Computed values

Calculations on Er5BS4 (I4/m) with r2SCAN meta-GGA yield an atomic volume of 20.1 Å3/atom.
With r2SCAN+rVV10, we obtain for CaGd2Te4 (C2/m) an atomic volume of 35.0 Å3/atom.
As measured, NdScO3 (Pnma) has a volume of 12.91 Å³/atom (diffraction). Calculations on perovskite neodymium scandium oxide with r2SCAN meta-GGA yield an atomic volume of 13.0 Å3/atom.
Calculations on Mg2HfZr2 (I4/mmm) with r2SCAN meta-GGA yield an atomic volume of 22.6 Å3/atom.
Calculations on Ca4In16Ni3 (P4/mmm, tetragonal) with r2SCAN meta-GGA yield an atomic volume of 23.2 Å3/atom.
Experimentally, Cs2Bi8Se13 (P21/m) has a volume of 30.72 Å³/atom (diffraction). With r2SCAN+rVV10, we obtain for Cs2Bi8Se13 (P21/m) an atomic volume of 31.1 Å3/atom.
Calculations on ordered Hg0.5Zn0.5Te0.75S0.25 (C2, monoclinic) with r2SCAN+rVV10 yield an atomic volume of 28.7 Å3/atom.
With r2SCAN+rVV10, we obtain for Li3Ba4H10 (I4/mmm) an atomic volume of 14.1 Å3/atom.
Experiment gives NaO6Se2Y (Pna21) a volume of 14.68 Å³/atom (diffraction). Calculations on NaO6Se2Y (R3, rhombohedral) with r2SCAN+rVV10 yield an atomic volume of 14.8 Å3/atom.
Calculations on Ag2MgSr2 (C2/c, monoclinic) with r2SCAN meta-GGA yield an atomic volume of 29.4 Å3/atom.
Calculations on elpasolite cesium sodium indium chloride with r2SCAN meta-GGA yield an atomic volume of 29.6 Å3/atom.
Calculations on B2C2Ca (I4/mcm, tetragonal) with r2SCAN+rVV10 yield an atomic volume of 10.5 Å3/atom.
With r2SCAN meta-GGA, we obtain for Tb2MgTiO6 (P21/c) an atomic volume of 11.3 Å3/atom.
Experimentally, O6V2W (P42/mnm) has a volume of 10.54 Å³/atom (diffraction). Calculations on inverse trirutile O6V2W with r2SCAN meta-GGA yield an atomic volume of 10.5 Å3/atom.
Calculations on Cu6Mn9O20 (C2/m, monoclinic) with r2SCAN+U yield an atomic volume of 10.4 Å3/atom.
Calculations on AlCDyO (P6_3mc, hexagonal) with r2SCAN meta-GGA yield an atomic volume of 13.4 Å3/atom.
Calculations on CaMo5O8 (P2_1/c, monoclinic) with r2SCAN meta-GGA yield an atomic volume of 11.5 Å3/atom.
Calculations on Cu2GeSeTe2 (Cmc2_1, orthorhombic) with r2SCAN meta-GGA yield an atomic volume of 25.0 Å3/atom.
When Rb2TeO3 (C2/m) is measured, the volume is 22.73 Å³/atom (diffraction). With HSE06 hybrid DFT, we obtain for rubidium tellurite (C2/m, monoclinic) an atomic volume of 24.1 Å3/atom.
With r2SCAN meta-GGA, we obtain for IrNiZr (Imma, orthorhombic) an atomic volume of 15.2 Å3/atom.
Calculations on Co3GaTi3 (Cmcm, orthorhombic) with r2SCAN meta-GGA yield an atomic volume of 13.5 Å3/atom.
Measurements on TaC (Fm-3m) find a volume of 11.04 Å³/atom (diffraction). Calculations on B1 tantalum(IV) carbide with r2SCAN meta-GGA yield an atomic volume of 11.1 Å3/atom.
Calculations on ErSeI (Pmmn) with r2SCAN+rVV10 yield an atomic volume of 34.1 Å3/atom.
With r2SCAN meta-GGA, we obtain for Y166 (P6/mmm, hexagonal) an atomic volume of 19.7 Å3/atom.
Calculations on ordered ZnSiSb0.5As1.5 (C2, monoclinic) with HSE06 hybrid DFT yield an atomic volume of 23.1 Å3/atom.
With optB86b-vdW, we obtain for Al2Li3 (R-3m, rhombohedral) an atomic volume of 16.1 Å3/atom.
With r2SCAN meta-GGA, we obtain for ordered ZnSn0.5Ge0.5N2 (Pmn2_1, orthorhombic) an atomic volume of 12.3 Å3/atom.
Calculations on LaSc3Se6 (P2_1/m, monoclinic) with r2SCAN meta-GGA yield an atomic volume of 24.3 Å3/atom.
With r2SCAN+rVV10, we obtain for NdFe2Al (Pmma) an atomic volume of 18.1 Å3/atom.
When GeO2 (P42/mnm) is measured, the volume is 9.21 Å³/atom (diffraction). With r2SCAN+rVV10, we obtain for α-PbO2-type germanium(IV) oxide an atomic volume of 9.1 Å3/atom.
With r2SCAN+rVV10, we obtain for Bi3Ca5 (P6_3/mcm, hexagonal) an atomic volume of 32.0 Å3/atom.
With r2SCAN+rVV10, we obtain for InLu3S6 (Cmc2_1, orthorhombic) an atomic volume of 22.2 Å3/atom.